Calculated properties

Within DFT-HSE06, SiO2 [C2/c, no. 15] (under uniaxial strain of -1.5% in the [010] direction) is found to have a calculated lowest direct bandgap of 7.524 eV. Experiment gives unstrained SiO2 (P42/mnm) an optical gap of 8.75 eV (single crystal, 290 K, optical absorption threshold).